DFT results

PBE+U predicts that Sr₃Mn₂MoO₉ (P6₃/mmc, hexagonal) has a largest local magnetic moment (spin contribution) of 3.980 Bohr magnetons.

HSE06@PBE predicts that niobium pentoxide (P2₁/m, monoclinic) (+2.4% uniaxial strain along [100]) has a calculated minimum direct band gap of 4.731 eV. In the lab, unstrained Nb2O5 (orthorhombic, Pbam) shows a band gap of 3.5 eV.

PBE0@PBE predicts that Hf₃GeO₈ (P2/m, monoclinic) (at 3 GPa) has a calculated minimum direct band gap of 5.011 eV.

MACE-MPA-0 (machine-learned potential) predicts that SnGe₂C (R3m, rhombohedral) has a B0 of 92 GPa.

HSEsol gives a 2D slab of CPH₆F a calculated minimum direct band gap of 5.882 eV.

DFT-PBE gives ScInN2 (R-3m) a mean atomic volume of 12.2 Å3/atom.

MACE-MPA-0 (machine-learned potential) gives CdZn₂Te₃ (Imm2, orthorhombic) a B0 of 42 GPa.

SevenNet-l3i5 (machine-learned potential) gives ScPb₂NbO₆ (Pmm2, orthorhombic) (-3% biaxial strain in the (010) plane) a mean atomic volume of 13.8 Å3/atom.

CHGNet 0.3.0 (machine-learned potential) gives GaAlN2 (Cm) (-2% biaxial strain in the (010) plane) a mean atomic volume of 10.9 Å3/atom.

DFT-r2SCAN predicts that calcium carbide-II (remark: doubtful: it includes the strain energy of another functional's geometry) has a ΔE relative to I4/mmm of -4.00 meV atom⁻¹.

HSE06@PBE predicts that Ga₃AlAs₄ (Pm, monoclinic) (+1% biaxial strain in the (001) plane) has a calculated minimum direct band gap of 1.356 eV. In experiments on Ga0.75Al0.25As (alloy, F-43m), the band gap is 1.81 eV (film, 300 K, direct, reflectivity).

optB88-vdW gives trigonal tellurium (P3₁21, trigonal) (+3% shear strain between [1-100] and [0001]) a strain energy per atom of 3.924 meV atom⁻¹ and a τ_shear of 1.160 GPa.

DFT (LDA) gives Pd₂SbHg (Fm-3m, cubic) a formation energy per atom of -0.25 eV atom⁻¹.

DFT-PBEsol gives Ruddlesden-Popper Sr2SnO4 (I4/mmm) (+0.8% biaxial strain in the (110) plane) a strain energy per atom of 1.192 meV atom⁻¹ and a ⟨σ∥⟩ (tension positive) of 1.781 GPa.

DFT-PBEsol predicts that WGePbO₆ (P2, monoclinic) has a shortest O nearest-neighbour distance of 1.693 Å and a maximum distance from O to its first-shell neighbors of 1.833 Å.

DFT-PBE gives hafnium oxide (P4₂/nmc, tetragonal) (-3% biaxial strain in the (001) plane, other dimensions held) a strain energy per atom of 39.82 meV atom⁻¹ and a ⟨σ∥⟩ (tension positive) of -20.48 GPa.

DFT-PBEsol predicts that CdSnO3 (R32) (-0.8% biaxial strain in the (11-20) plane) has a strain energy per atom of 1.156 meV atom⁻¹ and a ⟨σ∥⟩ (tension positive) of -1.583 GPa.

DFT-PBE gives KLaSn₂O₆ (P4/mmm, tetragonal) (at 2.5 GPa) a calculated band gap of 1.37 eV.

DFT (LDA) predicts that Mn₃Co₃GaGe (P4mm, tetragonal) (remark: doubtful: it includes the strain energy of another functional's geometry) has a formation energy per atom of -0.05 eV atom⁻¹.

DFT-r2SCAN predicts that Ba₂AsTaO₆ (P4/mmm, tetragonal) (on the lattice of Ba2SbTaO6) has an average distance from each atom to its closest neighbor of 2.212 Å and a mean distance d_avg of the 6 nearest atoms from the As site of 2.174 Å.

DFT-PBE predicts that germanium disulfide (Pa-3, cubic) (remark: without LO-TO splitting) has an ω_max(Γ) of 271 1/cm.

PET-OMat-S (machine-learned potential) predicts that CrTiHfN₃ (P3m1, trigonal) has a mean atomic volume of 10.0 Å3/atom.

DFT-PBEsol predicts that Rb₆ClBr₅ (C2/m, monoclinic) (+1% biaxial strain in the (100) plane, other dimensions held) has a strain energy per atom of 0.709 meV atom⁻¹ and a ⟨σ∥⟩ (tension positive) of 0.403 GPa.

DFT-PBE predicts that LuGaPAs (Pmm2, orthorhombic) (+1.6% biaxial strain in the (010) plane) has a strain energy per atom of 4.469 meV atom⁻¹ and a ⟨σ∥⟩ (tension positive) of 1.644 GPa.

SevenNet-l3i5 (machine-learned potential) gives LaAlGe (I41md) an elastic stiffness c44 of 36.42 GPa, an isotropic Poisson ratio (VRH) of 0.305, a vL (polycrystal) of 4.686 km s⁻¹, a S-wave velocity of the polycrystalline material of 2.481 km s⁻¹ and a Debye temperature from elastic constants of 287.6 K. In experiments on it, the Debye temperature is 436 K (LaPtSi-type tetragonal, calorimetric, heat capacity).

SCAN predicts that Ga₄C (P-43m, cubic) (at 6 GPa) has a N(E) within ~0.2 eV of EF of 0.291 states/eV per atom.

DFT-PBEsol predicts that InGa₅P₆ (P3m1, trigonal) (+3.6% shear strain between [1-100] and [11-20]) has a hole effective mass mh* harmonically averaged over directions of 0.309 m0, a strain energy per atom of 4.101 meV atom⁻¹ and a τ_shear of 1.739 GPa.

DFT-PBE gives cadmium aluminum selenide (Fd-3m, cubic) an elastic stiffness c44 of 42.23 GPa, an isotropic Poisson ratio (VRH) of 0.319, a vL (polycrystal) of 4.489 km s⁻¹, a S-wave velocity of the polycrystalline material of 2.313 km s⁻¹ and a Debye temperature from elastic constants of 269.0 K.

MACE-MPA-0 (machine-learned potential) predicts that galena (lead sulfide) (+1.5% biaxial strain in the (001) plane) has a strain energy per atom of 4.492 meV atom⁻¹ and a ⟨σ∥⟩ (tension positive) of 1.685 GPa.

vdW-DF-cx predicts that B20 ruthenium monosilicide has a mean atomic volume of 13.2 Å3/atom.

DFT-PBEsol gives MgHg4Te5 (I-4m2) (+1.5% shear strain between [110] and [001]) an average distance from each atom to its closest neighbor of 2.809 Å, a shortest Mg nearest-neighbour distance of 2.785 Å and a maximum distance from Mg to its first-shell neighbors of 2.793 Å.

PET-MAD-S 1.6 (machine-learned potential) gives Mo₄Ge₃Sn (R3m, rhombohedral) a polycrystalline shear modulus in the Voigt-Reuss-Hill approximation of 33.77 GPa, a modulus of elasticity (Hill average) of 93.03 GPa, an elastic stiffness c11 of 206.4 GPa, an elastic stiffness c12 of 144.9 GPa, an elastic stiffness c13 of 90.19 GPa and an elastic stiffness c33 of 135.8 GPa.